DFT results

formula  symmetry  system  theory  remark  highest zone-center phonon frequency [cm⁻¹]  experiment
C7H6FN3O4S2  P1, triclinic  -  rVV10  without LO-TO splitting  3359  -
CoIr5Si3  I-4m2  -  GGA-PBEsol  without LO-TO splitting  413  -
Pd6AuPt  P4/mmm, tetragonal  -  PET-MAD-S 1.6 (machine-learned potential)  without LO-TO splitting  208  -
AgScF4  P4/mmm, tetragonal  -  GGA-PBEsol  without LO-TO splitting  453  -
Rb2SrCdBi2  P-4m2, tetragonal  -  PET-OMAD-S (machine-learned potential)  without LO-TO splitting  139  -
C36H22Br3N10  P-1, triclinic  -  rVV10  doubtful; without LO-TO splitting  3125  -
Ni3Au2Ga2  R-3m  -  GGA-PBEsol  without LO-TO splitting  261  -
C4H3Cl2NS  P2_1/c, monoclinic  P = 1.5 GPa  r2SCAN+D3(BJ)  without LO-TO splitting  3249  -
Ta2Mo3  I4/mmm, tetragonal  -  GGA-PBEsol  without LO-TO splitting  265  -
palladium sulfide  P6_3/mmc, hexagonal  -  r²SCAN  without LO-TO splitting  215  PdS (tetragonal PdS, P42/m): highest zone-centre phonon = 400.1 cm⁻¹ (ceramic, 10 K, Raman scattering)
C6H18Cr2N12  R-3, rhombohedral  P = 2 GPa  rVV10  without LO-TO splitting  3398  -
Pt6In2SnSb  P-6m2  -  SevenNet-0 (machine-learned potential)  without LO-TO splitting  185  -
TaTiNi2  P4/mmm  -  PET-OMat-S (machine-learned potential)  without LO-TO splitting  225  -
Sr2CoPt3Si4  P-4m2  -  PET-OMat-S (machine-learned potential)  without LO-TO splitting  332  -
MnFeF6  R-3, rhombohedral  -  MACE-MPA-0 (machine-learned potential)  not the ground state; without LO-TO splitting  572  -
ordered Mg0.4Hg0.6Te  I-4m2, tetragonal  -  PET-MAD-S 1.6 (machine-learned potential)  without LO-TO splitting  271  -
KLiZnTe2  I-4m2, tetragonal  -  WC  without LO-TO splitting  349  -
MoCo2Ni  P4/mmm  -  GGA-PBEsol  without LO-TO splitting  252  -
plutonium  Fddd, orthorhombic  (010)-plane biaxial strain: +3.6%  MACE-MPA-0 (machine-learned potential)  without LO-TO splitting  149  -
Cd5SSeTe3  R3m  -  Stillinger-Weber (force field)  without LO-TO splitting  338  -
MgYIr4  F-43m, cubic  -  MACE-MPA-0 (machine-learned potential)  without LO-TO splitting  224  -
Al5Pt4Mn  P4/mmm, tetragonal  -  MACE-MPA-0 (machine-learned potential)  without LO-TO splitting  317  -
KSbTe2  R3m, rhombohedral  -  r²SCAN  without LO-TO splitting  157  -
COTe  R3m, rhombohedral  P = 0.5 GPa  HSE06+D3  without LO-TO splitting  2029  -